Simulation summary

A (010) slab of InGa2AlP4 (space group Cm, No. 8) (slab thickness = 4.0 Å) was studied in PBE, where its surface energy per unit area equals 0.6 J m-2. A 2D sheet of Ga2TeSe (space group R3m, No. 160) (2 layers thick) was studied in PBE+D3 (remark: doubtful), where its ionisation energy equals 5.5 eV. Within LDA, a (010) slab of AlGa5As6 (space group Cm, No. 8) (slab thickness = 12.2 Å) is found to have an ionisation energy of 5.1 eV. Within PBE, the (100) surface of rammelsbergite (NiAs2) (space group Pnnm) (4.7 Å film) is found to have a workfunction of 4.7 eV. Within PBEsol, a (11-20) slab of SnSiC2 (space group R3m, No. 160) (slab thickness = 10.0 Å) is found to have an electron affinity of 4.7 eV. Within PBE+D4, a 2D sheet of silver iodide-IV (1-layer) is found to have an electron affinity of 3.6 eV. Sb incorporated on the Te sublattice (site 4 of 4) in Mo3ReTe8 (space group Pmm2, No. 25) (6.25% Sb substitution) was studied in r2SCAN+rVV10, where its unit-cell edge length a equals 3.567 angstrom, its cell parameter along the b axis equals 13.85 angstrom, its unit-cell edge length c equals 6.128 angstrom, its mean dopant-site bond length (CN = 3) equals 2.751 angstrom and its atomic volume change ΔΩ/Ω0 equals -1.475 %. Within PBE+D3(BJ), a 2D sheet of InGaSe2 (space group R3m, No. 160) (3 layers thick) (remark: doubtful) is found to have an ionisation energy of 5.1 eV. The (100) surface of ZrTi2O (space group Cmmm) (7.0 Å film) was studied in PBE, where its electronic density of states near the Fermi level (within about 0.2 eV) equals 1.262 states/eV per atom. CdP2 (space group I4122) was studied in PBE+D3, where its V/N equals 22 Å3/atom. When CdP2 (Pna21) is measured, the volume is 23.07 Å³/atom (diffraction). Within HSE06, Cd5Se2Te3 (space group Cm, No. 8) is found to have a computed Eg of 1.2 eV. Measurements on CdSe0.4Te0.6 (alloy) find a band gap of 1.32 eV (minimum of gap versus composition). Within r2SCAN, a neutral vacancy on the Zr sublattice (5-fold site) in Zr2TaNb5N5 (space group Pmm2, No. 25) (26-atom simulation cell) is found to have an electronic density of states near the Fermi level (within about 0.4 eV) of 0.519 states/eV per atom. A (001) film of AlN (about 8 Å thick) was studied in revPBE, where its computed direct gap Eg,dir equals 3.353 eV. Within HSE06@PBE, a sheet of β-GaSe (space group P63/mmc) (3 layers) is found to have a computed direct gap Eg,dir of 2.023 eV. In experiments on bulk GaSe (P63/mmc), the smallest direct gap is 1.97 eV (powder, diffuse reflectance). Within r2SCAN, a neutral vacancy on the Sr sublattice in SrPt2 (space group Fd-3m, No. 227) (24-atom simulation cell) is found to have an electronic density of states near the Fermi level (within about 0.4 eV) of 0.471 states/eV per atom. Sc2TaNbO8 (space group P2, No. 3) was studied in PBE (remark: doubtful), where its harmonic mean of the directional hole effective masses equals 2.942 mₑ. The (110) surface of B2 NiAl (space group Pm-3m) (8.1 Å film) was studied in PBE, where its workfunction equals 4.6 eV. In experiments on it, the work function is 4.8 eV (single crystal, (110) face). Within PET-OMAD-S+D3(BJ) (machine-learned potential), TiSiC2 (space group P3m1, No. 156) is found to have a shear modulus (VRH average) of 80.45 GPa, a Young's modulus (Voigt–Reuss–Hill average) of 211.3 GPa, an elastic stiffness constant C11 of 341.8 GPa, an elastic stiffness constant C12 of 118.0 GPa, an elastic stiffness constant C13 of 106.4 GPa and an elastic stiffness constant C33 of 354.2 GPa. Within PBEsol, a neutral native N interstitial in VMoN2 (space group P-6m2, No. 187) (32-atom cell, chemical potentials of the pure elements) is found to have an energy of formation of 3.1 eV. Mo incorporated on the vanadium sublattice in Hf2V2GeSi (space group P4mm, No. 99) (1 of 8 replaced) was studied in PBEsol, where its electronic density of states near the Fermi level (within about 0.4 eV) equals 0.440 states/eV per atom. A 2D sheet of Sn2S3Se (space group Cm, No. 8) (4 layers thick) was studied in PBE+D3 (remark: doubtful), where its harmonic mean of the directional hole effective masses equals 0.465 mₑ. A (11-20) slab of In2AlSb3 (space group P3m1, No. 156) (slab thickness = 4.5 Å) was studied in HSE06@PBE, where its ionisation energy equals 5.2 eV. Within PBE, a (100) slab of HZO (HfZrO4) (space group Pmmn, No. 59) (slab thickness = 7.2 Å) is found to have an ionisation energy of 5.9 eV. B20 nickel monosilicide (space group P213, No. 198) was studied in r2SCAN, where its V/N equals 11 Å3/atom. When NiSi (Pnma) is measured, the volume is 12.10 Å³/atom (diffraction). Within SevenNet-0 (machine-learned potential), zinc germanium nitride (ZnGeN2) (space group R3m, No. 160) is found to have a V/N of 12 Å3/atom. In experiments on ZnGeN2 (Pna21), the volume is 11.40 Å³/atom (diffraction). Within PBE, a (100) slab of CoPtGeSi (space group P21, No. 4) (slab thickness = 14.4 Å) is found to have a surface energy per unit area of 0.7 J m-2. The (10-10) surface of hcp Al (space group P63/mmc) (7.4 Å film) was studied in revPBE, where its workfunction equals 4.1 eV. Experiment gives Al (phase not stated) a work function of 4.28 eV (polycrystal or average over low-index faces). Within PBEsol, HfTiSi2 (space group P21/m, No. 11) is found to have a V/N of 16 Å3/atom. Within PBE+D3, a 2D sheet of antimony telluride (Sb2Te3) (space group R-3m, No. 166) (3 layers thick) is found to have a cleavage energy Ecl of 0.4 J m-2. A neutral vacancy on the Si sublattice (site 6 of 9) in GeSi9 (space group R3m, No. 160) (silicon-rich, 40 atoms/cell) was studied in LDA (remark: doubtful: it includes the strain energy of another functional's geometry), where its energy of formation equals 3.7 eV. Within PBEsol, a (11-20) slab of InGaAlAs3 (space group P3m1, No. 156) (slab thickness = 8.3 Å) is found to have an ionisation energy of 5.1 eV. Within optB88-vdW, In5GaP2As4 (space group P1, No. 1) is found to have a computed E_LUMO − E_HOMO of 0.000 eV.